Computed values

Task: estimate the HSE result for CdAlBiTe in R3m (remark: doubtful: it includes the strain energy of another functional's geometry).
Answer: formation energy -0.31 eV per atom

Q: What does r²SCAN give for Y<sub>3</sub>Zr<sub>2</sub>TiN<sub>6</sub> in C2/m?
A: The volume is 12.7 Å³ per atom.

Experiment gives SiC (P63mc) a volume of 10.36 Å³/atom (6-layer polytype, diffraction).
Task: estimate the PET-MAD-S 1.6 (machine-learned potential) result for 6H-silicon carbide.
Answer: volume 10.4 Å³ per atom

Task: estimate the DFT-LDA result for Zr<sub>2</sub>Ta<sub>2</sub>Pt in I4/mmm.
Answer: density of states within about 0.2 eV of the Fermi level 0.896 states/eV per atom